HgInCl [I4/mmm] | OFR2 | DOS within ~0.4 eV of EF 0.086 states/eV per atom
Cu3Au-type MgPt₃ | r2SCAN+SOC | DOS within ~0.2 eV of EF 0.876 states/eV per atom | mean Fermi velocity ⟨vF⟩ 4.055 10⁵ m/s
MgZr₂Pt₂ [P4/mbm, #127], neutral platinum-on-zirconium antisite (PtZr), 30-atom host supercell, chemical potentials taken from the elemental phases | GGA-PBEsol | formation energy E_f 1.28 eV
gallium(II) sulfide [R3̄m, #166], beryllium replacing sulfur (BeS), 1 out of 14 | r2SCAN+rVV10 | calculated maximum gap around the Fermi energy 1.260 eV | calculated ε(lowest unoccupied) − ε(highest occupied) 1.260 eV [observed: GaS (3-layer polytype, R-3m): band gap 2.55 eV (film, room-temperature photoluminescence)]
LaY2Ni2Au2 [P-1] | HSE | calculated band gap 0.00 eV
Ta₂NbV₃N₆ [P6̄, #174], neutral tantalum vacancy (Vac_Ta) (site 2 of 2), calculated in a cell of 36 atoms | GGA-PBEsol | DOS within ~0.4 eV of EF 0.277 states/eV per atom
PdPt₄Ag₃ [Amm2, #38] | EAM (force field) | B0 182 GPa
HfPt₄S₄Se₆ [C2/m, #12], neutral selenium vacancy (VSe) (site 1 of 3), calculated in a cell of 30 atoms | r2SCAN+D3(BJ) | mean outward relaxation of the nearest neighbours around the defect -0.013 Å | maximum host-atom displacement Δr_max 0.196 Å
RhPoBr, neutral bromine vacancy (VBr) in a sheet, calculated in a cell of 36 atoms | GGA-PBEsol | electron affinity (EA) 4.27 eV
Mn₂FeGaN [P4/mmm, #123], vanadium replacing manganese, 1 out of 12 | r²SCAN | DOS within ~0.4 eV of EF 0.733 states/eV per atom | DOS spin polarization near EF -30.35 % | total spin magnetic moment of the cell 39.42 μB | maximum site-projected spin moment 2.816 μB
Sr₂CuSi [R3m, #160], (112̄0) surface, t_film = 8.3 Å | HSE | calculated band gap 0.00 eV
SrPtZn [P-6m2], (11-20) surface, 10.8 Å film | optB88-vdW | WF 3.41 eV
SnZrCl₆ [R3̄, #148], neutral zirconium vacancy (VZr), calculated in a cell of 32 atoms | LDA (remark: doubtful) | total spin magnetic moment of the cell 0.432 μB | maximum site-projected spin moment 0.099 μB
ordered Ga₀.₅Al₀.₅As [P3̄m1, #164], (112̄0) surface, t_film = 7.5 Å | MACE-MPA-0 (machine-learned potential) | E_surf 0.05 J m⁻²
AgIrTe2 [R-3m] | MACE-MPA-0 (machine-learned potential) | volume 27.9 Å^3/atom
Li2BaSiTe4 [I-42m] | HSE | a-axis length 7.525 Å | c lattice constant 8.929 Å | ρ 4.531 g/cm3 | mean nearest-neighbor separation 2.725 Å | shortest nearest-neighbor distance 2.508 Å